- Cr3TiTe8 in R-3m: r²SCAN+rVV10 V/N 27 Å³/atom
- BiPd2O4 in P-1: r²SCAN shear modulus G 51 GPa, modulus of elasticity in tension 131 GPa
- In3GaN4 in Cm: r²SCAN V/N 14 Å³/atom
- CrF3 in R-3c: r²SCAN+U incompressibility 45 GPa [measured: bulk modulus = 29.2 GPa (high-pressure neutron powder diffraction)]